DFT results

formula  space group  case  theory  remark  result  experiment
Ce₁₁Ni₄In₉  Cmmm  -  r2SCAN  -  calculated band gap Eg 0.0 eV  -
Nb₃W₂Mo₄  I4/mmm  -  r2SCAN  -  ΔHf -0.1 eV per atom  -
La₆CoIn₂  C2/m  (201̄)-oriented surface  r2SCAN  on (20−1), next to In and La  energy barrier for H₂ dissociation from the molecularly adsorbed state (r²SCAN) 0.03 eV; adsorption energy ΔE_ads of H₂ dissociated into neighboring fragments, calculated with r2SCAN -0.97 eV; DFT-r2SCAN transition-state energy for bond cleavage in H₂ -0.17 eV  -
PbZn₁₅Ta₈N₂₄  P1  -  HSE06  -  ΔHf -0.5 eV per atom  -
PdSi26C27  F-43m  -  r2SCAN  the magnetic order is undecided  maximum on-site magnetic moment 0.19 Bohr magnetons; saturation magnetisation μ_0M_s 0.00 T; spin polarization ratio at the Fermi energy (absolute value) 0.00 %; ferromagnetic stabilization energy relative to the lowest competing magnetic order -4 meV per magnetic atom  -
TaZnAl  Amm2  (100)-oriented surface  r2SCAN  on the Ta side of (100), C next to Ta, O to Al and Ta  energy barrier for CO₂ dissociation from the molecularly adsorbed state (r²SCAN) 0.18 eV; adsorption energy ΔE_ads of CO₂ dissociated into neighboring fragments, calculated with r2SCAN -2.56 eV; DFT-r2SCAN transition-state energy for bond cleavage in CO₂ -1.81 eV  -
Ga₇AlNb₈O₃₂  Cm  -  r2SCANh  -  volume 12 Å^3/atom  -
SrY₂O₄  Pnma  -  r2SCAN for the defects, against the other code's G0W0 band edges  -  Fermi-level limit for hole doping measured upward from the one-shot GW valence band top 1.30 eV; n-type doping limit below the G0W0 CBM 0.58 eV  -
Co₃Ni₄  I4/mmm  -  r2SCAN  -  compression modulus 222 GPa  -
PrCrTeO₆  P3̄1c  -  r2SCAN+rVV10  4f moments left out  maximum on-site magnetic moment 2.39 Bohr magnetons; saturation magnetisation μ_0M_s 0.00 T; ferromagnetic stabilization energy relative to the lowest competing magnetic order -7 meV per magnetic atom  -
Li2SrI4  Cmmm  -  r2SCAN+rVV10  -  volume 34 Å^3/atom  -
Li₇AgMg₄₈Sc₈O₆₄  I4/mmm  -  r2SCAN  -  volume 9 Å^3/atom  -
MgAl2GeN4  Pmn21  (010) surface, atoms: as cut  HSE06, as a correction to r2SCAN  -  IP (HSE06) 6.52 eV; EA (HSE06) 1.65 eV  -
Ti₅Ir  Cmmm  -  PBEsol  -  ΔHf -0.3 eV per atom  -
Fe4BeSi2B  I4/mcm  -  r2SCAN  -  mean surface energy of the equilibrium morphology 1.94 J/m²; Wulff shape flatness 1.04; Wulff shape elongation 1; Wulff shape sphericity Ψ 0.97; 5 nm particle formation energy 0.004 eV per atom  -
Zr₃Tc₂Ag  P4/mmm  -  r2SCAN  -  density ρ 8.57 g/cm³; energy above the convex hull of competing phases -39 meV per atom; cohesive energy (E_coh) 5.76 eV per atom; DOS(EF) 0.59 per eV per atom  -
Tutton salt Cs₂Mg(SeO₄)₂·6H₂O  -  -  HSE06  -  calculated direct band gap 6.19 eV; calculated Eg^SOC 6.18 eV  -
HfZr₂Ir  I4̄2m  -  r2SCAN  -  volume 21 Å^3/atom  -
Ca₂Sb₂O₇  Imma  -  HSE06  -  calculated band gap Eg 3.8 eV  band gap 4.5 eV (orthorhombic, powder, UV-vis diffuse reflectance)
Bi₂Te₂O₇  C2/m  -  HSE06  -  calculated band gap Eg 3.6 eV  -
Ce3GaN  Pm-3m  -  r2SCAN  -  shear modulus 46 GPa; elastic modulus 104 GPa  -
MnHfBr6  P-31c  -  r2SCAN+rVV10  -  ΔHf -1.5 eV per atom  -
α-HC(NH₂)₂SnI₃  Amm2  -  r2SCAN+rVV10  -  magnetization M 0.0 Bohr magnetons per atom  -
ZnAs  Pbca  -  r2SCAN  -  minimum site-exchange energy of two unlike atoms 2.20 eV  -
BaSr₂(AsO₄)₂  R3̄m  -  HSE06  -  calculated band gap Eg 6.1 eV  -
Li₂Ag₅Cd  Pbam  -  r2SCAN  -  volume 17 Å^3/atom  -
LiMgBO₃  P6̄  -  r2SCAN+U  -  calculated direct band gap 5.31 eV  -
TiCoPt  Cmcm  (111)-oriented surface  r2SCAN  -  work function Φ 4.3 eV  -
ThSbSe  P4/nmm  -  r2SCAN  -  calculated band gap Eg 0.0 eV  -
beta-SnB₄O₇  -  (100)-oriented surface  r2SCAN  -  E_surf 0.7 J/m²  -
ZnAlAsSe  R3m  point defect Pb_As  the study of a defect (r2SCAN, against HSE06's band edges, with one trapped carrier's self-interaction removed)  -  defect formation energy at mid-gap under the most favorable growth conditions 2.01 eV  -
HoAuSeS  P3m1  -  r2SCAN+rVV10  4f moments left out  magnetization M 0.0 Bohr magnetons per atom  -